LiCdI3 [C2/m, No. 12] (uniaxially strained by +1.6% along [100]) was studied in HSE06+D3, where its calculated Eg equals 3.6 eV.
Within HSE06@PBE, GaAlN2 [Cm, No. 8] (ε_biax = -2.4% in the (001) plane, all other strains zero) is found to have a calculated Eg of 4.7 eV.
RaSrCaFeS6 [F-43m, No. 216] was studied in HSE06, where its calculated Eg equals 0.0 eV.
Sc2Si4O11 [P-1, No. 2] (under an applied pressure of 1.5 GPa) was studied in DD-RSH-CAM, where its calculated Eg equals 8.6 eV.
Within vdW-DF-cx, tetragonal MoGe2 is found to have a calculated Eg of 0.0 eV. In the lab, MoGe2 (phase not stated) shows a band gap of 0 eV (metallic, no gap).
InGa2BP4 [R3m, No. 160] was studied in HSE06, where its calculated Eg equals 0.9 eV.
Within rev-vdW-DF2, Ta2CSeTe [P3m1, No. 156] is found to have a calculated Eg of 0.0 eV.
Within SCAN+rVV10, ZnGa2S2TeSe [P1, No. 1] (uniaxially strained by +1.6% along [001]) is found to have a calculated Eg of 1.9 eV.
Co5Ni3Pt2 [Amm2] (+2.25% shear strain between [010] and [001]) was studied in HSE06, where its calculated Eg equals 0.0 eV.
Within HSE06, Pb2SnBeTe4 [C2/m] is found to have a calculated Eg of 0.0 eV.
Within r²SCAN, Y6NiGe2 [P-62m] (+1% biaxial strain in the (10-10) plane) is found to have a calculated Eg of 0.0 eV.
Cu2MoCl6 [R-3, No. 148] ((0001) in-plane biaxial strain of -0.75%) was studied in rev-vdW-DF2, where its calculated Eg equals 0.0 eV.
orthorhombic ZnGeN2 [Pna2_1, No. 33] (uniaxially strained by +0.75% along [100]) was studied in HSE06, where its calculated Eg equals 3.3 eV. When unstrained ZnGeN2 (Pna21) is measured, the band gap is 3.4 eV (direct).
rock-salt LuBi was studied in HSE06, where its calculated Eg equals 0.0 eV. When it is measured, the band gap is 0 eV (metallic, no gap).
Within B1WC, Mg2SnO3 [P2/m] (remark: doubtful) is found to have a calculated Eg of 0.5 eV.
Within PBEsol+DMFT, Ba2PtPdPb4 [Amm2, No. 38] is found to have a calculated Eg of 0.0 eV.
Within LDA, TaMnCoRh [I-4m2, No. 119] is found to have a calculated Eg of 0.0 eV.
Within evGW0@r²SCAN, RbPbCl3 [R-3, No. 148] is found to have a calculated Eg of 5.9 eV.
Within r²SCANh, As2TeSeBr2 [P1, No. 1] is found to have a calculated Eg of 1.0 eV.
Within HSE06+D3(BJ), Bi2S2Se [R3m, No. 160] is found to have a calculated Eg of 0.9 eV.
AgSn2Te3 [Immm, No. 71] was studied in r²SCAN, where its calculated Eg equals 0.0 eV.
Within HSE06, Co4PtFe [Pmm2, No. 25] is found to have a calculated Eg of 0.0 eV.
cubic K3ScF6 [Fm-3m, No. 225] was studied in DD-PBE0, where its calculated Eg equals 11.8 eV.
Ta3Pd [Cmmm] (at 8 GPa) was studied in HSE06, where its calculated Eg equals 0.0 eV.
Within r²SCAN, Sc3TiN4 [P2/c, No. 13] (same cell size and shape as Sc3CrN4) is found to have a calculated Eg of 0.0 eV.
6H-ZnS [P63mc] (-1.5% uniaxial strain along [11-20]) was studied in MN12-SX (remark: doubtful: the result may owe much to the strain of another method's geometry), where its calculated Eg equals 3.1 eV. In the lab, unstrained ZnS (6H, P63mc) shows a band gap of 3.84 eV.
C5H7N11O6 [P-1, No. 2] (under an applied pressure of 0.5 GPa) was studied in HSE06+D3(BJ), where its calculated Eg equals 3.0 eV.
Within PBEsol, La4Pd3Rh [P-1, No. 2] (P1 configuration, 25% heteroatomic pairs) is found to have a calculated Eg of 0.0 eV.
Ca2SnO4 [Pbam, No. 55] ((010) in-plane biaxial strain of -1.5%) was studied in HSEsol, where its calculated Eg equals 4.6 eV. When unstrained Ca2SnO4 (Pbam) is measured, the band gap is 5.05 eV.
Bi4As2Se3 [P-3m1] (+1.5% uniaxial strain along [1-100], other dimensions held) was studied in r²SCANh, where its calculated Eg equals 0.9 eV.
C10H8N2 [P2_1/c, No. 14] (under an applied pressure of 3 GPa) was studied in HSE06+D3, where its calculated Eg equals 3.9 eV.
Within MS2, GeSi5 [P2/c] (+2% biaxial strain in the (001) plane) is found to have a calculated Eg of 0.7 eV.